## rhombohedral CuMn2NbO6 (R3)
r²SCAN results
elastic Debye temperature: 445.0 K

## tetragonal Rb3NbO4 (I-42m), biaxially strained by +1.5% in the (100) plane
r²SCAN results
hole mass (harmonic mean over directions): 3.887 m_e
energy relative to the unstrained cell: 1.015 meV/atom
mean in-plane stress, positive in tension: 0.502 GPa

## trigonal BaGeV2O8 (P-3m1)
CHGNet 0.3.0 (machine-learned potential) results
elastic constant C44: 15.93 GPa
Poisson's ratio (Hill average): 0.330
longitudinal speed of sound in a polycrystal: 4.885 km/s
transverse speed of sound in a polycrystal: 2.463 km/s
elastic Debye temperature: 326.1 K

## U3O8 (P-62m), started as P-62m
optB86b-vdW+U results
largest spin moment on one atom: 0.764 μB

## Ca5Ag4Al (P4/mmm)
r2SCAN+SOC results
volume: 25 Å³ per atom

## CaLaCuS3 (Cmcm)
GGA-PBEsol results
hole mass (harmonic mean over directions): 0.782 m_e

## TaNbTe4 (R3m)
SCAN+rVV10 results
density of states within about 0.2 eV of the Fermi level: 0.695 states/eV per atom

## tetragonal AuAlS2 (P42/m)
TASK results
mean electron effective mass: 0.70 electron masses

## orthorhombic CeAuOS (Cmme)
PBEsol+SOC results
remark: doubtful: the run may have ended in a false, metastable or unconverged electronic or spin state
density of states within about 0.2 eV of the Fermi level: 1.690 states/eV per atom
largest spin moment on one atom: 0.675 μB
largest orbital moment on one atom, in size: 0.702 μB

## tetragonal V4TaC5 (I4/m)
DFT-LDA results
density of states within about 0.2 eV of the Fermi level: 0.556 states/eV per atom

## orthorhombic NiFeCo6 (Cmmm)
r²SCAN results
net magnetic moment: 1.8 μB per atom

## orthorhombic TiNbSi4 (F222), under uniaxial strain of -3.6% in the [010] direction, other dimensions fixed
DFT-LDA results
theoretical band gap: 0.0 eV

## tetragonal TaVIr2 (I4/mmm)
r²SCAN results
remark: doubtful
energy relative to the P4/mmm order with 0% unlike pairs: 3.788 meV/atom

## trigonal Ni4In3Sn2Sb (P3m1)
GGA-PBEsol results
formation energy: -0.2 eV per atom

## orthorhombic molybdenum diphosphide (MoP2) (Cmc21), biaxially strained by +0.8% in the (001) plane
AM05 results
density of states within about 0.2 eV of the Fermi level: 0.180 states/eV per atom

## tetragonal Nb2VSi2 (P4/mbm)
GGA-PBEsol results
remark: doubtful: two programs disagree under PBEsol
extinction coefficient at 589 nm: 3.087

## monoclinic V3Te4 (C2/m), sheared by +4.5% between the [100] and [010] axes
PBEsol+DMFT results
theoretical band gap: 0.0 eV

## cubic SiC2N4 (Pn-3m), +3.6% equibiaxial strain in (111), other strain components zero
evGW@r2SCAN results
median energy of the optical transitions: 10.51 eV

## monoclinic La4Zn4InSn3 (Pm)
HSE results
theoretical band gap: 0.0 eV

## cubic SrCdYTaO6 (F-43m), keeping the SrMgYTaO6 lattice
SCAN+rVV10 results
mean electron effective mass: 0.69 electron masses

## rhombohedral PtSe (R-3m)
r2SCAN+rVV10 results
theoretical band gap: 0.0 eV

## hexagonal LaYNi4Ga2 (P-6m2), biaxially strained by +3.6% in the (0001) plane
r²SCAN results
strain normal to the (0001) plane: -3.529 %

## tetragonal Hf4FeGa (P4/mcc)
HSE results
theoretical band gap: 0.0 eV

## hexagonal HfTiAsSb (P63mc)
r²SCAN results
density of states within about 0.4 eV of the Fermi level: 0.636 states/eV per atom

## rhombohedral Sc4Pt3In (R-3m)
OFR2 results
theoretical band gap: 0.0 eV

## monoclinic Ag2Cd2InGa (Pm), biaxially strained by +3.6% in the (001) plane
HSE results
remark: doubtful: it relaxed to a cell whose proportions differ from the given one's by over 8%
theoretical band gap: 0.0 eV

## Mn2O3 (R-3), -1% biaxial strain in the (0001) plane
r²SCAN results
lattice constant a: 10.26 Å
lattice constant c: 25.73 Å
density: 5.363 g/cm³
mean distance to the nearest neighbour: 1.945 Å
shortest distance from Mn to its first shell of neighbours: 1.898 Å
longest distance from Mn to its first shell of neighbours: 2.669 Å
experiment: unstrained Mn2O3 (R-3): a = 10.304, c = 25.769 Å (diffraction); unstrained Mn2O3 (bixbyite, Tl2O3 type, Ia-3): density = 5.032 g/cm³ (298 K, X-ray density)

## rhombohedral Sc4Ag2ZnAl (R-3m)
HSE03 results
density of states within about 0.2 eV of the Fermi level: 0.582 states/eV per atom
Poisson's ratio (Hill average): 0.309
longitudinal speed of sound in a polycrystal: 5.019 km/s
transverse speed of sound in a polycrystal: 2.637 km/s
elastic Debye temperature: 323.9 K

## NiAs-type magnesium telluride, under uniaxial strain of +2% in the [11-20] direction, other dimensions fixed
HSE results
theoretical smallest direct gap: 2.517 eV
hole mass (harmonic mean over directions): 0.303 m_e
energy relative to the unstrained cell: 2.742 meV/atom
uniaxial stress, positive in tension: 1.553 GPa
experiment: unstrained MgTe (zincblende, F-43m): band gap = 3.4 eV (direct, low temperature)

## orthorhombic W5Co (Cmmm)
r²SCAN results
net magnetic moment: 0.4 μB per atom

## tetragonal NaLiRaSnSe4 (I-4), biaxially strained by -0.8% in the (001) plane
r²SCAN results
median energy of the optical transitions: 5.765 eV
energy relative to the unstrained cell: 0.745 meV/atom
mean in-plane stress, positive in tension: -0.514 GPa

## tetragonal CuH4WNTe4 (I-4)
HSE06+D3 results
volume: 21 Å³ per atom